First-principles data

r²SCAN-L predicts that Cr2B [I4/mcm] has a density of states within about 0.4 eV of the Fermi level of 0.826 states/eV per atom.
MS0 predicts that Ga(As)⁰ (site 3 of 3) in Ga4Al2As3Sb3 [#156] (36-atom cell, from the pure elements) (remark: doubtful: it includes the strain energy of another functional's geometry) has a formation energy of 2.61 eV.
DFT-PBEsol gives Br(F) in CsCl-type KF (1 in 16) a substitution energy of 2.74 eV.
DFT-PBEsol predicts that hcp Co [#194] has a density of states within about 0.4 eV of the Fermi level of 1.006 states/eV per atom, a spin polarisation near the Fermi level of -42.12 % and a largest spin moment on one atom of 1.613 μB. In experiments on Co (P63/mmc), the ordered moment is 1.71 μB (powder, for Co).
MACE-MPA-0 (machine-learned potential) gives Ti4Co3Pd(11-20) [#166] (6.3 Å film) a surface energy of 1.72 J/m2.
DFT-HSE06 predicts that Ni7GaAs2(100) [#139] (7.2 Å film) has a calculated band gap of 0.00 eV.
DSH predicts that V(Tl)⁰ in Rb4TlF5 [#79] (40-atom cell) (remark: doubtful) has a calculated widest gap near the Fermi level of 4.044 eV.
PBEsol+DMFT gives SrRhGa(100) [#129] (4.4 Å film) a calculated band gap of 0.00 eV.
DFT-r2SCAN gives CeHg [#221] a formation energy of -0.34 eV/atom.
DFT-HSE06 gives Pt4ZnAl3(100) [#139] (4.0 Å film) a calculated band gap of 0.00 eV.
DFT-HSE06 gives Zn(i)⁰ in ordered Cd0.8Zn0.2Te [#82] (30-atom cell) a calculated widest gap near the Fermi level of 1.114 eV and a calculated gap between filled and empty levels of 1.114 eV. As measured, undoped Cd0.8Zn0.2Te (alloy, F-43m) has a band gap of 1.57 eV (300 K, optical transmission cut-on).
DFT-HSE06 predicts that As substituting for Te in Mg2AgAlTe4 [I-42m] (1 in 20) has a calculated widest gap near the Fermi level of 2.346 eV and a calculated gap between filled and empty levels of 0.000 eV.
HISS predicts that PdCu5Zn6(010) [#65] (17.2 Å film) has a density of states within about 0.2 eV of the Fermi level of 0.245 states/eV per atom.
DFT (LDA) gives a nanosheet of SnSe [#11] (4 layers) (remark: doubtful: the cells may differ in a second way, such as a distortion that only some of them made, so their differences needn't come from the stated change) a hole mass (harmonic mean over directions) of 0.148 m_e.
DFT-r2SCAN gives TaNbC [#26] a mean distance from Ta to its 3 nearest neighbours of 2.185 Å.
DFT-HSE06 predicts that Sb(S) (site 2 of 2) in 4H-ZnS [#186] (1 in 16) (remark: doubtful) has a calculated widest gap near the Fermi level of 1.761 eV, a net spin moment of the cell of 0.000 μB and a largest spin moment on one atom of 0.000 μB. Measurements on undoped ZnS (4H, P63mc) find a band gap of 3.85 eV.
DFT-PBEsol gives the (001) surface of CdTe [Pmmn] (13.8 Å film) a surface energy of 0.42 J/m2.
DFT-PBEsol predicts that La substituting for Y in Y2Pt2Bi [P4/mbm] (1 in 12) has a density of states within about 0.4 eV of the Fermi level of 0.431 states/eV per atom.
DFT-PBEsol predicts that Si substituting for As (6-fold site) in SrCaZnAs2 [Cmc21] (1 in 12) has a substitution energy of 2.02 eV.
DFT-r2SCAN gives Bi(S)⁰ (site 2 of 3) in Bi3AsS3 [#11] (28-atom cell) a mean outward shift of the defect site's first shell of neighbours of 0.018 Å and a largest shift of a host atom of 0.173 Å.
DFT (LDA) predicts that a neutral Br-on-Ag antisite (4-fold site) in CsAgBr2Cl [I4/mmm] (30-atom cell, from the pure elements) (remark: doubtful: it includes the strain energy of another functional's geometry) has a formation energy of 0.17 eV.
TM predicts that a nanosheet of CdPSe2S [#12] (1 layer) (remark: doubtful: it includes the strain energy of another functional's geometry) has a formation energy of -0.35 eV/atom.
r²SCAN0 predicts that Ba2Ca2Cd2AsPBi2 [Cm] has a calculated band gap of 1.67 eV.
DFT-HSE06 predicts that Mg2In5Bi [#55] has a density of states within about 0.4 eV of the Fermi level of 0.392 states/eV per atom.